At the r2SCAN level, a Na dopant on a Ca site (11-fold site) in Ca2 Pd3 Sn2 (R3m, no. 160) (12.5% Na doping) shows a lattice constant a of 4.728 Å, a c of 22.93 Å, a mean dopant-site bond length (CN = 11) of 3.134 Å and a change in average atomic volume of -0.999 %.
According to r2SCAN, a N dopant on an O site (site 2 of 4) in Bi3 Ir1 O7 (Cmcm, no. 63) (1 out of 28) has a lattice constant a of 7.644 Å, a b-axis lattice constant of 10.84 Å, a c of 7.462 Å, a mean dopant-site bond length (CN = 2) of 1.788 Å and a change in average atomic volume of 0.470 %.
At the r2SCAN level, a Cd dopant on a Ga site in Cr1 Ga2 Nb6 (P31m, no. 157) (1 out of 6) shows a lattice constant a of 7.333 Å, a c of 3.292 Å, a mean dopant-site bond length (CN = 9) of 2.844 Å and a change in average atomic volume of 1.268 %.
At the PBEsol level, Au1 Fe1 Pd2 (P4/mmm, no. 123) shows a lattice constant a of 2.767 Å, a c of 7.581 Å, a mass density of 13.32 g/cm3, a mean nearest-neighbour distance of 2.642 Å and a minimum interatomic distance of 2.601 Å.
According to r2SCAN, an Al dopant on a Ge site in Cr3 Ge1 (Pm-3n, no. 223) (1 out of 8) has a lattice constant a of 4.548 Å, a mean dopant-site bond length (CN = 12) of 2.545 Å and a change in average atomic volume of 0.115 %.
At the PBEsol level, ZnMoO4 (P21/c) shows a lattice constant a of 6.002 Å, a b-axis lattice constant of 10.23 Å, a c of 11.79 Å and a lattice angle β of the conventional cell of 120.4 degrees.
At the r2SCAN level, a S dopant on a Te site (site 1 of 3) in Hg1 Te5 Zn4 (I-4m2, no. 119) (1 out of 25) shows a lattice constant a of 4.354 Å, a c of 31.04 Å, a mean dopant-site bond length (CN = 4) of 2.408 Å and a change in average atomic volume of -1.413 %.
At the HSE06 level, Ag2 Be1 S4 Sn1 (I-4, no. 82) shows a lattice constant a of 5.742 Å, a c of 10.34 Å, a mass density of 4.594 g/cm3, a mean nearest-neighbour distance of 2.269 Å and a minimum interatomic distance of 2.118 Å.
At the r2SCAN level, Ge substituting for Al (site 4 of 4) in In2Al4N3P3 (P3m1) (1 in 12) shows a lattice constant a of 3.630 Å, a c of 17.92 Å, a mean dopant-site bond length (CN = 4) of 2.303 Å and a change in average atomic volume of 0.664 %.
At the PBEsol level, copper(II) metavanadate (P-1, no. 2) shows a lattice constant a of 3.587 Å, a b-axis lattice constant of 4.967 Å, a c of 6.729 Å, a mass density of 3.811 g/cm3, a mean nearest-neighbour distance of 1.731 Å and a minimum interatomic distance of 1.656 Å. In experiments on it, a = 3.543 Å (diffraction, on the paper's own axes).
According to r2SCAN, Cu1 Ga1 Hf1 Sc1 (F-43m, no. 216) has a lattice constant a of 6.552 Å.
According to r2SCAN, HfV3Al2C2 (P3m1) has a lattice constant a of 2.981 Å and a c of 13.47 Å.
At the r2SCAN level, Ge substituting for As (site 1 of 2) in K2Mo3As3 (P-6m2) (1 in 12) shows a lattice constant a of 10.19 Å, a c of 4.442 Å, a mean dopant-site bond length (CN = 4) of 2.621 Å and a change in average atomic volume of 0.330 %.
At the r2SCAN level, a Fe dopant on a Mn site in hexagonal MnCoGe (P6_3/mmc, no. 194) (16.7% Fe doping) shows a lattice constant a of 4.073 Å, a c of 5.248 Å, a mean dopant-site bond length (CN = 14) of 2.673 Å and a change in average atomic volume of -1.176 %.
According to r2SCAN, a Cd dopant on a Zn site in Ca2 Sr1 Zn2 (P4/mbm, no. 127) (1 out of 12) has a lattice constant a of 8.231 Å, a c of 4.537 Å, a mean separation between the doped site and its nearest neighbour (NN) of 2.759 Å and a change in average atomic volume of 0.938 %.
At the PBEsol level, a film, in (010) orientation, of ytterbium(III) fluoride (≈10-Å-thick layer) shows a lattice constant a of 4.622 Å, a b-axis lattice constant of 6.070 Å, a mean nearest-neighbour distance of 2.193 Å and a thickness t measured between outermost atomic centres of 9.245 Å.
According to PBEsol, Cd4 Se1 Te3 (P-4m2, no. 115) has a lattice constant a of 4.530 Å and a c of 12.73 Å.
According to r2SCAN+D3(BJ), gallium monoselenide (C2/m, no. 12) has a lattice constant a of 16.58 Å, a b-axis lattice constant of 3.757 Å, a c of 9.806 Å, a mass density of 5.015 g/cm3, a mean nearest-neighbour distance of 2.436 Å and a lattice angle β of the conventional cell of 104.7 degrees. Measurements on GaSe (hexagonal, P63/mmc) find a density of 5.03 g/cm³.
According to r2SCAN+D3(BJ), S4 Sn1 Ta1 (P2_1/m, no. 11) has a lattice constant a of 5.861 Å, a b-axis lattice constant of 3.513 Å and a c of 12.44 Å.
According to r2SCAN+D3(BJ), an Al dopant on a W site in tungstenite (tungsten(IV) sulfide) (P6_3/mmc, no. 194) (25% Al doping) has a lattice constant a of 3.191 Å, a c of 12.25 Å, a mean dopant-site bond length (CN = 6) of 2.359 Å and a change in average atomic volume of 0.220 %.
At the r2SCAN level, a Cd dopant on an Au site (site 2 of 2) in Au4 S3 Tl2 (Pmmn, no. 59) (1 out of 16) shows a lattice constant a of 7.530 Å, a b-axis lattice constant of 12.14 Å, a c of 4.865 Å, a mean dopant-site bond length (CN = 2) of 2.481 Å and a change in average atomic volume of 0.302 %.
According to r2SCAN, a Cu dopant on a Si site (site 1 of 2) in iron disilicide (Cmce, no. 64) (1 out of 16) has a lattice constant a of 9.830 Å, a b-axis lattice constant of 7.733 Å, a c of 7.806 Å, a mean dopant-site bond length (CN = 9) of 2.449 Å and a change in average atomic volume of 1.186 %.
At the r2SCAN+D3(BJ) level, Nb1 Te3 (P2_1/m, no. 11) shows a lattice constant a of 5.899 Å, a b-axis lattice constant of 3.700 Å, a c of 10.07 Å, a mass density of 7.279 g/cm3, a mean nearest-neighbour distance of 2.848 Å and a lattice angle β of the conventional cell of 98.92 degrees.
According to r2SCAN, C3 Ti2 Zr1 (I4/mmm, no. 139) has a lattice constant a of 3.174 Å and a c of 13.37 Å.
At the PBEsol level, a Ga dopant on an Al site in Al1 Cu6 Ti1 (Pmm2, no. 25) (1 out of 4) shows a lattice constant a of 4.263 Å, a b-axis lattice constant of 5.093 Å, a c of 4.505 Å, a mean dopant-site bond length (CN = 12) of 2.590 Å and a change in average atomic volume of 0.130 %.
According to PBEsol, Ba4 Ge1 P1 (P4/mmm, no. 123) has a lattice constant a of 5.456 Å and a c of 7.698 Å.
According to r2SCAN, Hf substituting for Y in perovskite YGaO3 (Pnma) (12.5% Hf) has a lattice constant a of 5.574 Å, a b-axis lattice constant of 7.585 Å, a c of 5.241 Å, a mean dopant-site bond length (CN = 8) of 2.304 Å and a change in average atomic volume of 0.944 %.
According to r2SCAN, a Te dopant on a Cd site in chalcopyrite cadmium tin diphosphide (I-42d, no. 122) (1 out of 8) has a lattice constant a of 5.960 Å, a c of 11.64 Å, a mean dopant-site bond length (CN = 4) of 2.928 Å and a change in average atomic volume of 1.167 %.
According to r2SCAN, Be1 Cd1 P4 Sn2 (I-4, no. 82) has a lattice constant a of 5.637 Å, a c of 11.35 Å, a mass density of 4.446 g/cm3, a mean nearest-neighbour distance of 2.335 Å and an average distance from Sn to its 4 nearest neighbors of 2.526 Å.
According to r2SCAN, a Be dopant on a Pt site in pyrite-type platinum dinitride (1 out of 8) has a lattice constant a of 4.804 Å, a mean dopant-site bond length (CN = 6) of 2.026 Å and a change in average atomic volume of -1.534 %.
At the r2SCAN level, Ba1 Hf2 O6 Pb1 (Amm2, no. 38) shows a lattice constant a of 8.309 Å, a b-axis lattice constant of 5.872 Å and a c of 5.928 Å.
At the HSE06 level, a Sn dopant on a Bi site (site 2 of 2) in Bi2 O6 Sr1 Zr1 (R3, no. 146) (1 out of 8) shows a lattice constant a of 6.013 Å, a c of 15.31 Å, a mean dopant-site bond length (CN = 6) of 2.370 Å and a change in average atomic volume of -1.396 %.